compound & space group & theory & atomic volume [Å³ per atom] & measured \\
\hline
Au$_4$Al intermetallic & P2$_1$3 & MACE-MPA-0 (machine-learned potential) & 17 & volume = 16.59 Å³/atom (diffraction) \\
rubidium barium tin selenide (Rb$_2$BaSn$_2$Se$_4$) & C2/m & r²SCAN & 35 & - \\
MnFePt$_6$Ni intermetallic & Fmm2 & r²SCAN & 14 & - \\
AgCdGaTe$_2$Se & Cc & PBEsol & 29 & - \\
Pd2AgSn2 & P-3m1 & PET-OMat-S (machine-learned potential) & 20 & - \\
Ag$_3$Cu intermetallic & P4/nmm & SevenNet-0 (machine-learned potential) & 17 & - \\
copper cadmium tin sulphide & C2 & HSE06 & 22 & - \\
Pd8SnAs2 & P-1 & PBEsol & 15 & - \\